Simulation summary

According to DFT-PBEsol, the (010) surface of SrCa3O4 [C2/m] (3.4 Å film) has a surface energy of 1.1 J/m².
According to r2SCAN+rVV10, the point defect Pt(Ag) in face-centered cubic Ag (substituted fraction x = 1/27) (remark: doubtful) has a DOS near E_F (about ±0.4 eV) of 0.235 states/eV per atom.
According to DFT (LDA), Sb substituting for Ge in Ni4GeSi3 [R3] (1 in 4) has a DOS near E_F (about ±0.4 eV) of 0.419 states/eV per atom.
According to Stillinger-Weber (force field), ordered ZnS0.6Se0.4 [R3m] has a cell volume per atom of 21 A^3/atom.
According to DFT-PBE, a (001)-oriented film of TiC (thickness of about 11 Å, with substitution of the outermost Ti by Zr) has a theoretical energy gap of 0.0 eV.
At the PET-OMat-S (machine-learned potential) level, CaSb2 [P2_1/m] shows a ΔE_f of -0.6 eV per atom.
At the DFT-PBE level, the point defect Hg(Al) (site 3 of 3) in ordered Ga0.5Al1.5O3 [R3] (substituted fraction x = 1/12) shows a substitution energy of 9.9 eV.
At the PBE+D3(BJ) level, As substituting for Se (next to 3 Sn) in TaSnSe4 [P-3m1] (1 in 16) shows a substitution energy of 1.3 eV.
At the DFT-PBEsol level, the (100) rutile RuO2 surface (t_film = 6.7 Å) shows a mean nearest-neighbor separation of 1.901 angstrom, a z_max − z_min of the slab's atomic positions of 6.350 angstrom and a shortest nearest-neighbor distance of 1.887 angstrom.
According to DFT-PBEsol, a (001)-oriented film of NiCu4 (film thickness ~11 Å, {311}-oriented with respect to the parent cubic axes, Al in place of the outermost Cu) has a DOS near E_F (about ±0.2 eV) of 0.448 states/eV per atom.
According to WC, the (0001) Re surface [P6_3/mmc] (t_film = 6.7 Å) has a surface energy of 3.2 J/m².
At the DFT-PBE level, the (001) rutile TiO2 surface (t_film = 14.6 Å) shows an electron affinity of 3.7 eV. When TiO2 (rutile, P42/mnm) is measured, the electron affinity is 4 eV (single crystal, derived from Au barrier height, assuming effective mass 9 m0, Au Schottky barrier).
According to revPBE, MgZn2O3 [Cm] has a theoretical widest band gap in the vicinity of the Fermi level of 1.662 eV and a theoretical HOMO-LUMO energy gap ΔE_HL of 1.662 eV. As measured, MgZn2O3 (alloy, P63mc) has a band gap of 3.99 eV (film, optical transmission).
At the DFT-PBE level, the (100) PdPb2Sn2 surface [P2/c] (t_film = 6.0 Å) (remark: doubtful) shows a DOS near E_F (about ±0.2 eV) of 0.403 states/eV per atom.
At the DFT-PBEsol level, the neutral point defect V(Rh) in antifluorite Rh2P (periodic cell with 24 atoms) shows an average nearest-neighbor outward relaxation at the defect site of 0.021 angstrom and a max. displacement of host atoms of 0.078 angstrom.
According to DFT-r2SCAN, the (110) chalcopyrite CuInS2 surface (t_film = 7.9 Å) has a theoretical minimum vertical band gap of 0.881 eV. When bulk CuInS2 (I-42d) is measured, the band gap is 1.56 eV (powder, optical transmission).